Simulation summary

| Formula | Space group | Case | Functional | Remark | Result | lab value |
|---|---|---|---|---|---|---|
| Ga5InB2N8 | R3m | - | r²SCAN | - | electron band mass 0.28 m0 | - |
| monoclinic indium monoselenide | - | - | HSE06+D3(BJ) | - | calculated lowest direct bandgap 1.928 eV | InSe (rhombohedral, R3m): smallest direct gap 1.35 eV |
| MoWO4 | R3m | - | TASK | - | electron band mass 0.62 m0 | - |
| Pt5IrNb2 | I4/mmm | -2% [100] uniaxial strain | PBEsol | - | lowest Γ-point phonon frequency excluding acoustic modes (imaginary reported as negative) 68.62 cm-1 | - |
| GaYH6 | R-3m | under biaxial strain of +2% in the (0001) plane | HSE06 | - | calculated VBM–CBM gap 0.00 eV | - |
| AuLa2LiO2Te2 | P-4m2 | - | MACE-MPA-0 (machine-learned potential) | - | lowest Γ-point phonon frequency excluding acoustic modes (imaginary reported as negative) 30.40 cm-1 | - |
| V2HfTiN4 | P3m1 | - | r²SCAN | - | E_f -1.45 eV per atom | - |
| InGaY4N6 | Cm | - | PBEsol | - | calculated lowest direct bandgap 1.070 eV | - |
| PtCa2O4 | Pbam | - | vdW-DF-cx | - | lowest Γ-point phonon frequency excluding acoustic modes (imaginary reported as negative) 96.29 cm-1 | - |
| wurtzite cadmium selenide | - | under biaxial strain of +1% in the (10-10) plane | PET-OMat-S (machine-learned potential) | - | lowest Γ-point phonon frequency excluding acoustic modes (imaginary reported as negative) 37.83 cm-1 | - |
| gamma''-NbNi3 | I4/mmm | +2% uniaxial strain along [001] | HSE06 | - | lowest Γ-point phonon frequency excluding acoustic modes (imaginary reported as negative) 173.0 cm-1 | - |
| CuRbCs4O2Te | P4/mmm | [110], [001] shear strain component = +3.38% | HISS | without LO-TO splitting | highest-frequency Γ mode without LO–TO splitting 621 cm-1 | - |
| trimanganese silicide | Pm-3m | - | r²SCAN | - | calculated VBM–CBM gap 0.00 eV | Mn3Si (Fm-3m): band gap 0 eV (a metal, no gap) |
| MgHfAu2 | Fm-3m | on the lattice of MgHfPd2 | PBEsol | - | average DOS within approximately ±0.2 eV of the Fermi level 0.455 states/eV per atom; average band velocity magnitude at EF 6.806 10⁵ m/s | - |
| Cu2HgZrSe2Te2 | Fmm2 | - | PBEsol | - | V/N 26.4 Å³/atom | - |
| AlGa3N2P2 | Cm | +1.5% [010] uniaxial strain | HSE06 | - | V/N 15.4 Å³/atom | - |
| AuSrGe3 | I4mm | - | WC | - | E_f -0.47 eV per atom | - |
| Cu2NiIr | P4mm | - | r²SCAN | - | ρ0λ within the basal plane 6.304 10⁻¹⁶ Ω m²; ρ × λ parallel to the c axis 14.38 10⁻¹⁶ Ω m² | - |
| SrAg2GeCl6 | R3 | - | HSE06+BSE | - | binding energy E_bind of the lowest momentum-direct exciton 0.918 eV; excitation energy of the lowest-lying bright excitonic state 3.515 eV; BSE refractive index at 589 nm 2.071 | - |
| SrMg3O4 | Cmmm | - | rSCAN | - | calculated lowest direct bandgap 3.998 eV | - |
| scandium arsenate | Cmmm | - | PBEsol | doubtful | ε(0) 18.3 | - |
| SiSeH2 | Cm | cell parameters taken from SiSH2 | DSH | - | calculated lowest direct bandgap 3.568 eV | - |
| Ga2In2As3Sb | P3m1 | under biaxial strain of +0.5% in the (0001) plane | r²SCAN | - | V/N 27.4 Å³/atom | - |
| Cs2AsCl5 | I4mm | - | PET-MAD-S 1.6 (machine-learned potential) | - | bulk modulus K 11 GPa | - |
| Zn4MgSeTe4 | Imm2 | - | r²SCAN | - | E_f -0.72 eV per atom | - |
| bismuth(III) selenide | P21/m | under biaxial strain of -3% in the (100) plane | BLYP | - | V/N 35.9 Å³/atom | unstrained Bi2Se3 (R-3m): volume 28.38 Å³/atom (diffraction) |
| Al3N2As | P3m1 | - | PBEsol | - | lowest Γ-point phonon frequency excluding acoustic modes (imaginary reported as negative) -34.75 cm-1 | - |
| Sc2NiZn | P4/mmm | - | r²SCAN | - | V/N 17.0 Å³/atom | - |
| aluminum monoxycarbide | I-42d | - | PBEsol | without LO-TO splitting | highest-frequency Γ mode without LO–TO splitting 802 cm-1 | - |
| Ag4Ru | R-3m | - | r²SCAN | - | V/N 16.5 Å³/atom | - |
| Tl2HSBr | P21/m | +1% [100] uniaxial strain | PBEsol | without LO-TO splitting | highest-frequency Γ mode without LO–TO splitting 2480 cm-1 | - |
| carbon disulphide | Cmce | at 3 GPa | HSE06+D3 | - | lowest Γ-point phonon frequency excluding acoustic modes (imaginary reported as negative) 52.55 cm-1 | - |